Computed values

zinc-blende GaN (F-43m) by DFT (PBEsol) => V/N 11.8 A^3/atom [experimental value: GaN (P63mc): volume = 11.52 Å³/atom (diffraction)]
SnSiO4 (Cmmm) by PET-OMat-S+D3(BJ) (machine-learned potential) => V/N 10.1 A^3/atom
Pb2SnTiO6 (Imm2) by LDA+U => V/N 12.8 A^3/atom
CsCl-type CsBr (Pm-3m) by rSCAN => V/N 40.3 A^3/atom
GaSb by DFT (PBE) => V/N 30.0 A^3/atom
MnFe3 (C2/m), +0.75% uniaxial strain along [100] by MEAM (force field) => V/N 12.0 A^3/atom
SnSeS (P-3m1) by PBE+D3(BJ) => V/N 24.0 A^3/atom
In4Al4NP7 (Cm) by DFT (PBE) => V/N 22.1 A^3/atom
Mg3B5C (Amm2) by RPBE => V/N 9.5 A^3/atom
NbRu (P63/mmc) by MACE-MPA-0 (machine-learned potential) => V/N 18.1 A^3/atom [experimental value: NbRu (P4/mmm): volume = 15.21 Å³/atom (diffraction)]
Li2In3Sn2Pb (Pmmm) by DFT (PBE) => V/N 25.2 A^3/atom
SnGe (P3m1), (0001) biaxial strain, ε = -2% by DFT-LDA => V/N 27.4 A^3/atom
GdLuO3 (P3m1) by MACE-MPA-0 (machine-learned potential) => V/N 13.5 A^3/atom
HfSSe (R3m), ε_[1-100] = -1.2%, uniaxial by PBE+D3(BJ) => V/N 22.7 A^3/atom
WMoO6 (Pmn21), (010) biaxial strain, ε = +1% by r2SCAN+rVV10 => V/N 12.3 A^3/atom
HfSi2N4 (P21/m) by PET-OMAD-S (machine-learned potential) => V/N 12.2 A^3/atom
Sr3HfTi2O9 (P-3m1), +1.5% biaxial strain in the (0001) plane by MACE-MPA-0 (machine-learned potential) => V/N 13.1 A^3/atom
BaSnTi2O6 (I4mm) by DFT (PBE) => V/N 14.8 A^3/atom
B3Al3N5P (P3m1) by r2SCAN meta-GGA => V/N 9.5 A^3/atom
Mg2Cd3O5 (I-4m2) by DFT (PBEsol) => V/N 14.4 A^3/atom
ZnCNi3 (Pm-3m) by SCAN => V/N 10.3 A^3/atom
ZnCd2F2Br4 (P4/mmm) by PBEsol+U => V/N 26.8 A^3/atom
YNi2Ge2 (I4/mmm) by revTPSS => V/N 15.7 A^3/atom
thortveitite (Sc2Si2O7) (C2/m), -2% biaxial strain in the (001) plane by PET-OMat-S+D3(BJ) (machine-learned potential) => V/N 11.4 A^3/atom [experimental value: unstrained Sc2Si2O7 (C2/m): volume = 11.47 Å³/atom (diffraction)]
cubic SrF2 (Fm-3m) by r2SCAN meta-GGA => V/N 16.2 A^3/atom [experimental value: volume = 16.26 Å³/atom (diffraction)]
Nb2S5 (P2/m) by DFT (PBE) => V/N 25.3 A^3/atom
WMoSe4 (P-6m2) by PET-OMat-S+D3(BJ) (machine-learned potential) => V/N 19.9 A^3/atom
TaNbN2 (P321), -1.5% uniaxial strain along [1-100] by SevenNet-l3i5 (machine-learned potential) => V/N 11.7 A^3/atom
Na5PH2 (P4/mmm) by PBE+D3(BJ) => V/N 20.7 A^3/atom
MgZnO2 (P3m1) by DFT (PBEsol) => V/N 11.9 A^3/atom
rutile-type VF2, (001) biaxial strain, ε = -0.5% by PBE+U => V/N 13.2 A^3/atom [experimental value: unstrained VF2 (P42/mnm): volume = 12.44 Å³/atom (diffraction)]
CoPtGe2Si2 (R-3m) by RPBE => V/N 16.2 A^3/atom